[BEEF-vdW] TaW2Cu [Fm-3m] (remark: doubtful): mean Fermi velocity = 2.247 10⁵ m/s
[HSE06] Y2Cu4Sb5 [I4/mmm]: volume = 21.6 Å³ per atom
[SOGGA] La2PdAuO6 [R-3]: density of states within about 0.2 eV of the Fermi level = 0.414 states/eV per atom
[SevenNet-0 (machine-learned potential)] NiO [Fm-3m] (remark: not the ground state): volume = 9.4 Å³ per atom [experiment: volume = 9.11 Å³/atom (diffraction)]
[BEEF-vdW] NaHSe [P4/nmm], in the NaHS lattice (remark: doubtful: it relaxed to a cell whose proportions differ from the given one's by over 8%): reflectance at 589 nm = 10.55 %, refractive index at 589 nm = 1.962, extinction coefficient at 589 nm = 0.000, refractive index at 193 nm = 2.296, extinction coefficient at 193 nm = 0.978
[r²SCAN] VCu3 [P6_3/mmc]: density = 8.033 g/cm³, mean distance to the nearest neighbour = 2.572 Å, lattice constant a = 5.256 Å, lattice constant c = 4.175 Å, mean distance from the Cu site to its 12 nearest neighbours = 2.601 Å
[PBEsol] Be4MgTe5 [I-4m2]: hole mass (harmonic mean over directions) = 0.360 m_e, shear modulus (Hill average) = 29.11 GPa, Young's modulus (Hill average) = 74.13 GPa, elastic constant C11 = 102.5 GPa, elastic constant C12 = 19.30 GPa
[HSE06+D3] C2HgN2Se2 [C2/m]: lattice constant a = 11.28 Å, lattice constant b = 4.186 Å, lattice constant c = 6.890 Å, density = 4.216 g/cm³, mean distance to the nearest neighbour = 1.540 Å, β of the conventional cell = 96.44 °
[EAM (force field)] Ti3Pd5 [P4/mmm] (remark: doubtful: it relaxed to a cell whose proportions differ from the given one's by over 8%): volume = 16.4 Å³ per atom
[r²SCAN+D3(BJ)] B5H9 [I4mm]: energy of formation = -0.04 eV per atom
[r²SCAN] IrPtRh4Ni2Al8 [Imm2]: density = 8.964 g/cm³, mean distance to the nearest neighbour = 2.549 Å, lattice constant a = 5.819 Å, lattice constant b = 8.479 Å, lattice constant c = 8.502 Å, mean distance from the Pt site to its 8 nearest neighbours = 2.594 Å
[r²SCAN] GdMnRuGe2 [I-4m2], (001) in-plane biaxial strain of +1%: net moment = 0.86 μB per atom
[HSE06] ZrSeTe [I2_12_12_1], +1% strain along the [010] axis, no transverse cell relaxation: mean distance to the nearest neighbour = 2.604 Å, shortest distance from Se to its first shell of neighbours = 2.530 Å, longest distance from Se to its first shell of neighbours = 2.530 Å
[PET-MAD-S 1.6 (machine-learned potential)] K2PdH6 [Fm-3m]: bulk modulus = 18 GPa
[PBEsol] Ti4NbMo3Fe4 [P2/m]: calculated band gap = 0.00 eV
[HSE06] Al2SiSe [R-3m] (remark: without LO-TO splitting): top optical phonon = 317 cm⁻¹
[SevenNet-l3i5 (machine-learned potential)] Rh2Cu7 [Fmmm]: bulk modulus = 158 GPa
[r²SCAN] FeB-type MnB [Pnma], AFM ↑↓↑↓: largest spin moment on one atom = 2.087 μB
[r²SCAN] BaLa2Ir [R-3m], (0001) in-plane biaxial strain of -1%: lattice constant a = 4.249 Å, lattice constant c = 31.33 Å, density = 6.176 g/cm³, mean distance to the nearest neighbour = 3.216 Å, shortest distance from Ir to its first shell of neighbours = 2.872 Å, longest distance from Ir to its first shell of neighbours = 2.872 Å
[PBEsol] double perovskite Sr2AlTaO6 [Fm-3m]: volume = 11.8 Å³ per atom
[r²SCAN] Sr4Ga6O12S [I-43m]: energy of formation = -2.43 eV per atom
[TM] SrPbBi2 [P4/mmm]: volume = 31.0 Å³ per atom
[LDA] Re3Se2Te4 [P-6m2] (remark: doubtful: it includes the strain energy of another functional's geometry): energy of formation = 0.14 eV per atom
[PBEsol] GeWF6 [R-3]: energy of formation = -2.09 eV per atom